DFT results

(112̄0) rhombohedral RbLaS₂ surface (R3̄m, no. 166), 8.5 Å thick by PBEsol → average nearest-neighbor distance 2.875 Å, separation of the film's two opposite outermost atomic planes 6.565 Å, shortest interatomic contact 2.709 Å
FeMnNi (#156) by PBEsol (remark: without LO-TO splitting) → ω$_{max}$(Γ) 344 cm⁻¹
Al$_{2}$CdS$_{4}$ (#82), magnesium at the aluminum position (site 1 of 2), substitution level 1/10 by LDA → theoretical largest eigenvalue gap in the neighborhood of the Fermi level 2.816 eV, theoretical energy gap between occupied and unoccupied states 0.000 eV [measured: undoped Al2CdS4 (I-4): band gap = 3.82 eV (single crystal, 295 K, transmittance and reflectance)]
Al$_{2}$As$_{4}$In$_{3}$Sb (#8), magnesium at the aluminum position (next to 4 As), substitution level 1/6 by SevenNet-0 (machine-learned potential) → energy of substitution -0.35 eV
CaAu2Si2 (Fmmm) by PBE → D(E) averaged from about 0.4 eV below to about 0.4 eV above E$_{F}$ 0.295 states/eV per atom
CoCu(1 0 0) (#12), 16.5 Å thick by PBE → surface energy 1.52 J/m²
ω-B$_{2}$W, chlorine at the boron position (site 1 of 3), substitution level 1/32 by PBEsol → a-axis lattice constant 3.029 Å, c-axis length 14.01 Å, avg. dopant–NN distance (3 neighbors) 2.277 Å, volume change per atom 2.175 %
C$_{3}$GeSi$_{4}$ (#121), boron at the carbon position (site 1 of 2), substitution level 1/12 by PET-OMat-S (machine-learned potential) → energy of substitution 0.24 eV